Task: estimate the PBE+D3(BJ) result for monoclinic bismuth(III) selenide (space group C2/m).
Answer: lattice constant a 7.179 Å, lattice constant b 4.145 Å, lattice constant c 9.783 Å, density 7.703 g/cm³, mean distance to the nearest neighbour 2.905 Å and mean distance from Se to its 3 nearest neighbours 2.932 Å
In the lab, Bi2Se3 (R-3m) shows a density of 7500 kg/m³, or 7.5 g/cm³.

Q: What does PBEsol give for Cd(In) in tetragonal Ba3 F2 In2 O5 (space group I4/mmm) (site fraction 1/4)?
A: The lattice constant a is 4.169 Å, the lattice constant c is 22.83 Å, the mean distance from the doped site to its 5 nearest neighbours is 2.140 Å and the change in volume per atom is 0.443 %.

Q: What does rev-vdW-DF2 give for Cr(V) in trigonal Hf1 S4 V1 (space group P-3m1) (site fraction 1/4)?
A: The lattice constant a is 3.465 Å, the lattice constant c is 11.28 Å, the mean distance from the doped site to its 6 nearest neighbours is 2.398 Å and the change in volume per atom is -0.044 %.

Q: What does rVV10 give for MnSbS3 (space group R-3)?
A: The lattice constant a is 6.438 Å and the lattice constant c is 17.68 Å.

Task: estimate the PBEsol result for Al(Be) (site 1 of 2) in tetragonal Be3 O4 Zn1 (space group I-42m) (+0.5% biaxial strain in the (001) plane, 1/15 doping).
Answer: lattice constant a 4.046 Å, lattice constant c 8.026 Å, mean distance from the doped site to its 4 nearest neighbours 1.778 Å and change in volume per atom 2.785 %

Q: What does PBEsol give for Ni(Fe) in hexagonal Ba1 Fe2 S4 (space group P63) (site fraction 1/8)?
A: The lattice constant a is 5.947 Å, the lattice constant c is 10.95 Å, the mean distance from the doped site to its 4 nearest neighbours is 2.145 Å and the change in volume per atom is -1.155 %.

Q: What does PBEsol give for tetragonal Ge1 Sb1 Ti1 (space group P4/nmm)?
A: The lattice constant a is 3.673 Å, the lattice constant c is 8.139 Å, the density is 7.327 g/cm³, the mean distance to the nearest neighbour is 2.717 Å and the shortest distance between two atoms is 2.597 Å.
As measured, it has a = 3.702, c = 8.214 Å (single crystal, 295 K, single-crystal X-ray diffraction).

Task: estimate the PBEsol result for S substituting for Cl (next to 1 Li) in Cs2LiInCl4 (space group P4mm) (1 in 16).
Answer: lattice constant a 4.889 Å, lattice constant c 11.39 Å, mean distance from the doped site to its nearest neighbour 2.411 Å and change in volume per atom -0.142 %

Task: estimate the r²SCAN+rVV10 result for monoclinic Pt1 S2 Se2 Sn1 (space group Pm).
Answer: lattice constant a 5.689 Å, lattice constant b 3.698 Å, lattice constant c 6.368 Å, density 6.642 g/cm³, mean distance to the nearest neighbour 2.476 Å and β of the conventional cell 91.04 °

Q: What does PBEsol give for Sb(Ti) in pyrochlore lanthanum dititanate (site fraction 1/8)?
A: The lattice constant a is 10.43 Å, the mean distance from the doped site to its 6 nearest neighbours is 2.087 Å and the change in volume per atom is 1.671 %.

Q: What does PBEsol give for a (100)-oriented film of In1 Ni1 Pd1 Sb1 (roughly 7 angstroms thick, using the ordered phase's crystallographic axes)?
A: The lattice constant a is 6.209 Å, the lattice constant b is 6.292 Å, the mean distance to the nearest neighbour is 2.542 Å and the height between the outermost atoms is 5.864 Å.

Q: What does PBEsol give for strontiofluorite (strontium fluoride)?
A: The lattice constant a is 5.755 Å.
In the lab, it shows a = 5.8 Å (fluorite type).